| formula | space group | case | experimental value | theory | remark | result |
|---|---|---|---|---|---|---|
| corundum-type In2O3 | R-3c, #167 | (0001) facet, 4.9 Å thick layer | bulk In2O3 (Ia-3): band gap 2.61 eV | GGA-PBEsol | - | calculated smallest direct gap 1.146 eV |
| monoclinic MoW3Se4Te3S | Pm, #6 | - | - | PET-OMat-S+D3(BJ) (machine-learned potential) | - | G_Hill 32.75 GPa; isotropic Young's modulus in the Voigt–Reuss–Hill (VRH) scheme 81.61 GPa; max. Γ phonon freq. (computed cell) 385.4 1/cm; enthalpy of mixing ΔH_mix from the Pm end members W3MoSe4Te4 and W3MoSe4S4 10.13 meV per atom; Poisson's ratio νH in the Hill approximation 0.246 |
| Sr | - | slab cut parallel to the (311) plane, with a thickness of about 8 Å | - | GGA-PBEsol | - | calculated energy band gap 0.0 eV |
| CsI3 | Pnma | (010) surface, 10.2 Å film | bulk CsI3 (Pnma): band gap 1.79 eV (single crystal) | PBE0@PBE | - | calculated smallest direct gap 3.413 eV |
| Ge | Ia-3 | (110) surface, 4.9 Å film, hydrogen-capped | - | rSCAN | - | EA 3.4 eV |
| CSi3 | R3m | (11-20) surface, 8.2 Å film | - | GGA-PBE | doubtful: it includes the strain energy of another functional's geometry | surface energy σ 0.8 J m-2 |
| trigonal Zn2SSe | P3m1, #156 | (11-20) facet, 3.8 Å thick layer | - | HSE06@PBE | - | EA 2.8 eV |
| C15 Bi2K | - | - | - | vdW-DF-cx | doubtful: the k-mesh, or the interpolation on it, may be too coarse | DOS within ~0.4 eV of EF 0.293 states/eV per atom |